## Rh2 Ta3 V1 in Fmm2, #42
r2SCAN meta-GGA results
theoretical electronic band gap: 0.00 eV

## As2 La1 Ni1 in P4/nmm, #129, +2% biaxial strain in the (001) plane
r2SCAN meta-GGA results
unit cell dimension a: 4.094 Å
cell length c: 9.886 Å
calculated density: 6.964 g/cc
average nearest-neighbor distance: 2.698 Å
minimum first-shell coordination distance d_min of La: 3.169 Å
maximum first-shell bond length around lanthanum: 3.250 Å

## TiGeO4 in I-4
r2SCAN meta-GGA results
remark: doubtful
hole eff. mass (directional harmonic avg.): 3.381 m_e

## Au2 C1 Co1 Mg1 in P4/mmm, #123
r2SCAN meta-GGA results
K0: 133 GPa

## Cd5 Pb3 S7 Te1 in Cm, #8
HSE06 hybrid DFT results
optical absorption threshold at 10 per micron: 2.975 eV
optical reflectivity at a wavelength of 589 nm: 20.77 %
index of refraction at 589 nm: 2.675
extinction coefficient κ (λ = 589 nm): 0.000
index of refraction at 193 nm: 1.929
extinction coefficient κ (λ = 193 nm): 1.813

## CrCo3S4 in P-43m, +1% biaxial strain in the (001) plane
optB88-vdW results
theoretical electronic band gap: 0.00 eV

## C2H5N3O3 in Cc, #9, at 2 GPa
r²SCAN+D3(BJ) results
unit cell dimension a: 9.311 Å
b: 3.374 Å
cell length c: 12.46 Å
calculated density: 2.033 g/cc
average nearest-neighbor distance: 1.088 Å
minimum first-shell coordination distance d_min of O: 1.023 Å
experiment: C2H5N3O3 (Cc): a = 9.397, b = 3.673, c = 12.751 Å (single crystal, 77 K, single-crystal X-ray diffraction, on the paper's own axes)

## Au4 W1 in I4/m, #87, +2% uniaxial strain along [100], other dimensions held
DFT-LDA results
density of states within about 0.2 eV of the Fermi energy: 1.014 states/eV per atom

## Pb2 S1 Sn1 Te2 in I4/mmm, #139
DFT-LDA results
remark: doubtful: the gap is so narrow that the bands may be crossed or inverted
theoretical smallest direct gap: 0.127 eV

## Cd6 Mg2 S7 Se1 in P3m1, #156
r2SCAN meta-GGA results
calculated density: 4.232 g/cc
average nearest-neighbor distance: 2.524 Å
unit cell dimension a: 4.151 Å
cell length c: 27.00 Å
average of the 4 shortest interatomic distances from the Mg site: 2.497 Å

## Co2 La1 Zn2 in I4/mmm, #139, on the lattice of LaPt2Zn2
DFT (PBEsol) results
magnetic moment per atom: 0.31 Bohr magnetons per atom

## Nb3SnS5Se3 in P3m1
r²SCAN+rVV10 results
V/N: 21.5 Å3/atom

## Na2PdBr6 in R-3
rev-vdW-DF2 results
arithmetic mean of the Voigt and Reuss shear moduli: 8.15 GPa
Hill-averaged Young's modulus: 21.05 GPa
elastic constant C11: 32.73 GPa
elastic constant C12: 12.97 GPa
elastic constant C13: 11.30 GPa

## Al2 Nb1 O8 V1 in Pmma, #51, -1.2% biaxial strain in the (001) plane
r2SCAN meta-GGA results
hole eff. mass (directional harmonic avg.): 1.575 m_e

## YSc2Hf3C5N in P1
r2SCAN meta-GGA results
unit cell dimension a: 5.741 Å
b: 5.743 Å
cell length c: 5.780 Å
calculated density: 8.408 g/cc
average nearest-neighbor distance: 2.291 Å

## L12 Ni3Fe
r2SCAN meta-GGA results
remark: doubtful
average vF: 3.755 10⁵ m/s